DFT results

PBEsol+DMFT gives Cu3CoMg4 in P4/mmm a largest lasting magnetic moment of any d shell in the paramagnetic regime of 0.625 μ_B, a max. d-shell μ_inst of 1.381 μ_B and a mass enhancement m*/m of 1.667. HSE06 gives ordered AlSb0.5As0.5 in P-421m ((2,2) superlattice) a calculated VBM–CBM gap of 1.6 eV. SevenNet-0 (machine-learned potential) gives AlNb6Sb in F4132 ((2,2) superlattice) a bulk elastic modulus of 181 GPa. Experiment gives Bi (R-3m) a volume of 35.38 Å³/atom (diffraction). PBEsol predicts that rhombohedral Bi in R-3m has an average volume per atom of 34 Å³/atom. PET-MAD-S 1.6+D3(BJ) (machine-learned potential) gives a two-dimensional structure of ordered GaTe0.5Se0.5 (180°-twisted bilayer with Se in the hollow position) a binding energy per unit area between the two layers of 0.285 J m⁻². PBEsol predicts that FeCoPt2Ni2 in P-6m2 (1 + 1 superlattice) has a net magnetization of 1.1 μB/atom. SevenNet-0 (machine-learned potential) predicts that V4MoWMnFe in Pmm2 (1 + 1 superlattice) has an E_form of -0.2 eV/atom. r2SCAN predicts that Sn2In4AgLiSr2 in Amm2 ((1,1) superlattice) has an average volume per atom of 27 Å³/atom. r2SCAN gives Sn2K4Ge2As2SbP in Cm ((1,1) superlattice) a calculated VBM–CBM gap of 0.4 eV. r2SCAN predicts that BaSb2 in P21/m has a density of 5.824 g cm⁻³, a ⟨dNN⟩ of 3.129 Å, a unit-cell parameter a of 5.210 Å, a cell length b of 4.422 Å, a unit-cell parameter c of 9.609 Å and an angle between the a and c axes of the conventional cell of 101.2 degrees. r2SCAN+D3(BJ) gives NbSeS in P3m1 ((3,3) superlattice) a density of 5.461 g cm⁻³, a ⟨dNN⟩ of 2.527 Å, a unit-cell parameter a of 3.394 Å, a unit-cell parameter c of 18.64 Å, an avg. distance from Se to its 3 NNs of 2.592 Å and an avg. distance from S to its 3 NNs of 2.479 Å. OFR2 predicts that Cu3Ag3Al2 in P21/m (2 + 2 superlattice) has a D(E) averaged from about 0.4 eV below to about 0.4 eV above EF of 0.299 states/eV per atom.